According to PBEsol, rock-salt GeSe has a Hill shear modulus of 48.21 GPa, a VRH-averaged elastic modulus E of 116.9 GPa, a C11 of 189.5 GPa, a C12 of 6.97 GPa, a C44 of 30.53 GPa and a Poisson's ratio from the Hill-averaged bulk and shear moduli of 0.213.

At the GFN1-xTB (tight binding) level, Ge3C [P3m1] (remark: without LO-TO splitting) shows a top zone-centre optical mode of 500 cm-1.

According to PET-OMAD-S (machine-learned potential), WC-type MoC (applied [1-100]–[11-20] shear of +0.75%) (remark: without LO-TO splitting) has a top zone-centre optical mode of 592 cm-1.

According to PBE0, ordered Cd0.5Zn0.5S0.5Se0.5 [P-6m2] has a computed minimum direct band gap of 1.617 eV. When Cd0.5Zn0.5S0.5Se0.5 (wurtzite, P63mc) is measured, the band gap is 2.43 eV (film, 300 K, optical transmission).

According to r2SCAN, Hf4CN3 [I4/mmm] has a density of states within about 0.4 eV of the Fermi energy of 0.237 states/eV per atom and an energy per atom referenced to the C2/m-ordered phase with 46% unlike pairs of -0.337 meV/atom.

At the PET-OMAD-S (machine-learned potential) level, AlTaO4 [Cmmm] (applied [100]–[001] shear of +5.4%) shows a lowest optical phonon frequency at Γ (imaginary shown as negative) of 105.4 cm-1.

According to PBEsol, Pt2NiPdGe2Si2 [Pm] has a minimum first-shell coordination distance d_min of Ge of 2.437 Å and a largest Ge–ligand distance in the first coordination shell of 2.598 Å.

At the PBEsol+D3(BJ) level, aragonite-type LaBO3 (P = 3 GPa) shows a computed minimum direct band gap of 4.918 eV.

At the MACE-MPA-0 (machine-learned potential) level, Cu3CoSb2 [P4mm] shows a volume of 16 Å³ per atom.

At the PBEsol level, NiCd3 [Pm-3m] shows a C44 of 47.21 GPa, a Poisson's ratio from the Hill-averaged bulk and shear moduli of 0.357, an isotropic aggregate VP of 3.821 km s⁻¹, a transverse acoustic velocity vT in polycrystalline form of 1.800 km s⁻¹ and an elastic Debye temperature θD of 234.2 K.

At the SevenNet-0+D3(BJ) (machine-learned potential) level, trigonal Te [P3121] (+0.5% biaxial strain in the (10-10) plane) (remark: doubtful) shows an energy relative to the unstrained structure of 0.072 meV/atom and an average in-plane stress (tensile positive) of 0.070 GPa.

According to revPBE, ordered Cd0.5Hg0.5S0.5Se0.5 [R3m] (-1% equibiaxial strain in (0001)) (remark: doubtful: the gap is so narrow that the bands may be crossed or inverted) has a computed band gap of 0.1 eV.

At the PBE0 level, GeS [P63mc] shows a computed band gap of 2.2 eV. When GeS (Pnma) is measured, the band gap is 1.8 eV (300 K).

At the HSE06 level, Pb2HfRuO6 [P4/mmm] (P = 9 GPa) (remark: doubtful: the cells may be in different spin or electronic states, so their differences needn't come from the stated change) shows a maximum site-projected spin moment of 1.115 μ_B.

According to SevenNet-0 (machine-learned potential), ordered Ga0.5Al0.5P [R3m] (-1.5% equibiaxial strain in (0001)) has an energy relative to the unstrained structure of 4.303 meV/atom and an average in-plane stress (tensile positive) of -2.212 GPa.

According to GFN1-xTB (tight binding), ordered CuCl0.25I0.75 [Cm] (P = 1 GPa) has a harmonic average of the effective mass of holes over crystal directions of 1.101 m0.